First-principles data

crystal & symmetry & system & measured & theory & remark & result \\
\hline
AlB3As4 & R3m & under 8 GPa & - & DFT (LDA) & - & density of states within about 0.2 eV of the Fermi level 0.113 states/eV per atom \\
Rh & I4/mmm & - & Rh (Fm-3m): volume 13.75 Å³/atom (diffraction) & GFN1-xTB (tight binding) & - & volume 14.5 Å³ per atom \\
AlGe2Sb & I-42d & - & - & HISS & - & theoretical smallest direct gap 1.167 eV \\
ordered Bi2S1.5Se0.5Te & R3m & - & - & PET-MAD-S 1.6+D3(BJ) (machine-learned potential) & - & lowest optical phonon at the zone centre (negative if imaginary) 17.14 cm⁻¹ \\
TiN & Cmcm & on the lattice of MoN & unstrained TiN (phase not stated): band gap 0 eV (metallic, no gap) & hybrid DFT (HSE06) & - & theoretical band gap 0.00 eV \\
MgHg2Se2Te & Imm2 & - & - & DFT-PBEsol & - & volume 29.9 Å³ per atom \\
B5PAs3Sb & R3m & - & - & r²SCAN+D3(BJ)-ATM & - & volume 14.0 Å³ per atom \\
ScAl5N6 & P3m1 & +1.5% biaxial strain in the (0001) plane & - & PET-OMAD-S (machine-learned potential) & - & volume 11.3 Å³ per atom \\
Cd2Ba2P2O & I4/mmm & - & - & GAM & - & energy of formation -0.56 eV per atom \\
ordered Fe3Al0.5Ga0.5Si2 & I4/mmm & +1.5% [001] uniaxial strain & - & HSEsol & - & theoretical band gap 0.00 eV \\
BiCuTe & Pmn21 & - & - & SevenNet-0 (machine-learned potential) & doubtful: it relaxed to a cell whose proportions differ from the given one's by over 8% & lowest optical phonon at the zone centre (negative if imaginary) 36.74 cm⁻¹ \\
InIr5 & P-62m & with the lattice vectors of Pt5In & - & DFT (r2SCAN) & - & density of states within about 0.2 eV of the Fermi level 0.888 states/eV per atom; Drude plasma energy (mean over directions) 3.904 eV; Drude plasma energy (in the basal plane) 3.238 eV; Drude plasma energy (along c) 4.975 eV; resistivity times mean free path, ρλ (mean over directions) 12.86 10⁻¹⁶ Ω m²; resistivity times mean free path, ρλ (in the basal plane) 17.57 10⁻¹⁶ Ω m² \\
FeSi & Pm-3m & at 9 GPa & - & HSE03 & - & volume 9.7 Å³ per atom \\
Al2CaO4 & P21/m & biaxially strained by +0.8% in the (001) plane & - & DFT (r2SCAN) & without LO-TO splitting & top optical phonon 733 cm⁻¹ \\
C2BrNO & P-1 & under 4.5 GPa & - & rVV10 & without LO-TO splitting & top optical phonon 2217 cm⁻¹ \\
Al6Pt4RhRu & I4/mmm & - & - & DFT (r2SCAN) & doubtful: the cell and its end members may not have kept one structure & energy of mixing from RhPt2Al3 and RuPt2Al3 in the P4/mmm structure 0.346 meV/atom \\
SnSrO3 & R-3c & - & SnSrO3 (Pnma): volume 13.07 Å³/atom (diffraction) & hybrid DFT (HSE06) & - & volume 13.2 Å³ per atom \\
B1 YN & - & +3% [001] uniaxial strain & - & DFT (r2SCAN) & - & energy relative to the unstrained cell 10.91 meV/atom; uniaxial stress, positive in tension 7.532 GPa \\
AgCd2BaSi & I4mm & - & - & PET-OMAD-S (machine-learned potential) & - & bulk modulus 54 GPa \\
Ag2WS4 & I-42m & - & - & DD-RSH-CAM & - & theoretical smallest direct gap 2.983 eV \\
AlBN2 & P-4m2 & +2% biaxial strain in the (001) plane & - & DFT (r2SCAN) & - & volume 8.2 Å³ per atom \\
CaMg7SeSTe6 & Pm & - & - & DFT (r2SCAN) & - & mean electronic relative permittivity 4.706; long-wavelength refractive index (mean over directions) 2.169 \\
GaB4P4Sb & Imm2 & - & - & PET-OMAD-S (machine-learned potential) & - & energy of formation -0.13 eV per atom \\
scheelite-type VScO4 & - & - & VScO4 (I41/amd): optical gap 3.49 eV (77 K, lowest band of the luminescence excitation spectrum) & r²SCAN+D3(BJ)-ATM & - & theoretical band gap 2.77 eV \\